When the (10-10) surface plane of trigonal Pb2SnS2Se in P-3m1 (10.9 Å film) is calculated with HISS, the calculated minimum direct energy gap is 1.352 eV. We ran HSE12 on the (010) surface of Fr2Na3Br5 in C2/m (7.0 Å film) and found that its calculated minimum direct energy gap is 4.871 eV. When the (100) surface plane of orthorhombic La2TaN3O in Immm (7.9 Å film) is calculated with HSE06, the calculated minimum direct energy gap is 1.949 eV. When the (001) surface of LiCaAs in Pnma (7.8 Å film) is calculated with GLLB-SC, the calculated minimum direct energy gap is 2.547 eV. When monoclinic HfSn3S5Se3 in Pm is calculated with SCAN+rVV10, the calculated minimum direct energy gap is 1.102 eV. We ran r2SCAN on the (010) surface plane of orthorhombic scandium gallium aluminum nitride Sc2Ga3AlN6 in Cmmm (19.2 Å film) and found that its calculated minimum direct energy gap is 0.782 eV. We ran r2SCAN on tetragonal Tl2CdGeSe4 in I-42m and found that its calculated minimum direct energy gap is 1.045 eV. In the lab, it shows a band gap of 1.71 eV (tetragonal). We ran HSE06 on the (11-20) surface plane of rhombohedral Al2NP in R3m (3.5 Å film) and found that its calculated minimum direct energy gap is 3.822 eV. We ran HSE06 on the (010) surface of Cu2SnS3 in Imm2 (11.4 Å film) and found that its calculated minimum direct energy gap is 0.848 eV. We ran HSE06+D3(BJ) on a sheet of Zr2SSeTe2 in Pm (3 layers) (remark: doubtful) and found that its calculated minimum direct energy gap is 0.286 eV. We ran HSE06 on a sheet of Ca2HgI4 in R-3m (1 layer) and found that its calculated minimum direct energy gap is 4.088 eV and its directional harmonic mean hole mass ⟨1/mh*⟩⁻¹ is 2.511 m₀. When the (100) surface plane of tetragonal MgCu2SiS4 in I-42m (13.4 Å film) is calculated with MS1, the calculated minimum direct energy gap is 1.541 eV. When bulk MgCu2SiS4 (Pmn21) is measured, the band gap is 3.2 eV (powder, UV/Vis/NIR diffuse reflectance). When the (010) surface plane of orthorhombic yttrium aluminum nitride YAlN2 in Pna21 (7.0 Å film) is calculated with LDA, the calculated minimum direct energy gap is 2.041 eV. We ran HSE12s on rhombohedral In3Al2PSb4 in R3m and found that its calculated minimum direct energy gap is 0.243 eV. When the (100) surface plane of orthorhombic Ca2MgAsSb in Cmc21 (6.6 Å film) is calculated with r2SCAN, the calculated minimum direct energy gap is 0.623 eV. When the (110) surface plane of orthorhombic barium tin telluride BaSn2Te3 in Pmc21 (12.3 Å film) is calculated with HSE06, the calculated minimum direct energy gap is 1.066 eV. When hexagonal intermetallic KBaBi in P63/mmc is calculated with GW (G0W0@r2SCAN), the calculated minimum direct energy gap is 0.457 eV. When the (010) surface plane of monoclinic GeSi2O6 in C2/c (11.1 Å film) is calculated with HSE06, the calculated minimum direct energy gap is 4.595 eV. We ran HSE03 on tetragonal Ag2CuPS4 in I-4 and found that its calculated minimum direct energy gap is 2.321 eV. We ran HSE12 on the (100) surface of NaO2Cl in C2/c (8.7 Å film) and found that its calculated minimum direct energy gap is 5.211 eV. When CdTe in P42/mnm is calculated with HSE12+SOC, the calculated minimum direct energy gap is 1.605 eV. Experiment gives CdTe (F-43m) a band gap of 1.56 eV (bulk). We ran HSE06 on the (010) surface of Rb2AgCl7 in C2/m (13.7 Å film) and found that its calculated minimum direct energy gap is 1.729 eV. We ran HSE06 on the (100) surface of BaLaNO in Pca21 (11.1 Å film) and found that its calculated minimum direct energy gap is 1.398 eV. We ran HSE06 on trigonal rubidium lead thallium bromide RbPbTlBr6 in P312 and found that its calculated minimum direct energy gap is 2.601 eV.